Computed values

CuMg14AlO16 (#123) / r²SCAN (remark: without LO-TO splitting) / ω_max(Γ) 638 cm-1
calcium zirconium sulfide (CaZrS3) (#62), at a temperature of 300 K / r²SCAN / median v_g of heat-carrying phonons along the direction of lowest κ 2.1 km s⁻¹ / median lifetime of phonons carrying heat along the worst-conducting direction 8.6 ps
ZrSn2Se4 (#55), p-type carriers / HSE06 + SOC / thermoelectric power at 300 K and a carrier density of 1e+18 cm⁻³ 471 uV/K / thermoelectric power at 300 K and a carrier density of 1e+19 cm⁻³ 276 uV/K / thermoelectric power at 300 K and a carrier density of 1e+20 cm⁻³ 108 uV/K / thermoelectric power at 300 K and a carrier density of 1e+21 cm⁻³ 36 uV/K
1T-platinum(IV) sulfide / r²SCAN+rVV10 / computed band gap 0.78 eV [experiment: band gap = 0.7 eV (powder, quoted from Hulliger)]
Be2Si2As3P (C2), at 600 K / r²SCAN / lattice thermal conductivity along the a axis 38 W/m-K / κ_lat (b axis) 37 W/m-K / lattice thermal conductivity along the c axis 36 W/m-K
21H-carborundum / r²SCAN / electronic part of the relative permittivity (ε_el) 6.60 / phonon contribution to the static permittivity 3.31 / n 2.57 / birefringence magnitude 0.033 / sub-bandgap reflectance 0.193 / clamped-ion polarisability 3.21 Å³ per formula unit [experiment: SiC (phase not stated): refractive index = 2.68 (average), size of the birefringence = 0.043 (visible); SiC (α): electronic permittivity = 6.7 (from n squared)]
strontium cerium oxide (SrCeO3) (#62) / r²SCAN / Sr root mean square displacement (1D RMSD) at 0 K 0.043 Å / Ce root mean square displacement (1D RMSD) at 0 K 0.031 Å / O root mean square displacement (1D RMSD) at 0 K 0.065 Å
omega-phase zirconium / r²SCAN / orientation-averaged linear CTE (1000 K) 7.3 ppm/K / orientation-averaged linear CTE (1300 K) 7.4 ppm/K
Ba4B2ON4 (#64), p-type carriers / HSE06 + SOC / thermoelectric power at 600 K and a carrier density of 1e+18 cm⁻³ 718 uV/K / thermoelectric power at 600 K and a carrier density of 1e+19 cm⁻³ 520 uV/K / thermoelectric power at 600 K and a carrier density of 1e+20 cm⁻³ 322 uV/K / thermoelectric power at 600 K and a carrier density of 1e+21 cm⁻³ 131 uV/K
Cu2HgSnSeS3 (Cm) / r²SCAN / DOS-weighted average phonon frequency ω_av 165 cm-1 / Debye temperature from the mean lattice vibrational frequency 316 K / width of the widest forbidden frequency range between phonon bands 40 cm-1 / zero-point energy correction 30.7 meV atom⁻¹ / specific heat at constant volume at 298 K 0.300 kJ/(kg K)
rock-salt ScN (Fm-3m) / r²SCAN / average longitudinal optical (LO) phonon energy 81 meV
dimagnesium nickel tetrahydride (Mg2NiH4) (#15) / r²SCAN / F_vib(50 K) 127 meV atom⁻¹ / F_vib(100 K) 126 meV atom⁻¹ / F_vib(200 K) 119 meV atom⁻¹ / F_vib(298 K) 107 meV atom⁻¹ / F_vib(600 K) 43 meV atom⁻¹ / F_vib(1000 K) -87 meV atom⁻¹
CuGaGeS4 (#82) / r²SCAN (remark: signs depend on the cell's orientation) / e14 coefficient 0.09 C/m2 / e15 coefficient 0.08 C/m2 / e31 coefficient 0.01 C/m2 / e36 coefficient 0.12 C/m2
SrCuScSeS2 (#63), p-type carriers / HSE06 + SOC / thermoelectric power at 600 K and a carrier density of 1e+18 cm⁻³ 595 uV/K / thermoelectric power at 600 K and a carrier density of 1e+19 cm⁻³ 399 uV/K / thermoelectric power at 600 K and a carrier density of 1e+20 cm⁻³ 222 uV/K / thermoelectric power at 600 K and a carrier density of 1e+21 cm⁻³ 90 uV/K
MnFeSiO4 (#62), at a temperature of 600 K / r²SCAN+U / wavenumber below which vibrational modes carry 50% of the heat current 76 cm-1 / wavenumber below which vibrational modes carry 90% of the heat current 320 cm-1
Ag2SnTe3 (#36), p-type carriers / r²SCAN + SOC (remark: The undoped crystal's own electrons and holes change the coefficient by 10 μV/K or more up to 10¹⁸ per cm³ at 300 K, up to 10¹⁹ at 600 K and up to 10²⁰ at 900 K, and the second set's often at heavier doping and lower temperature too. Those values, of which some even have their sign reversed, hang on the gap, and on giving electrons and holes the same relaxation time. r2SCAN usually makes a gap too narrow. HSE06 gives these bands a gap of 0.38 eV) / thermoelectric power at 600 K and a carrier density of 1e+18 cm⁻³ -79 uV/K / thermoelectric power at 600 K and a carrier density of 1e+19 cm⁻³ 114 uV/K / thermoelectric power at 600 K and a carrier density of 1e+20 cm⁻³ 177 uV/K / thermoelectric power at 600 K and a carrier density of 1e+21 cm⁻³ 68 uV/K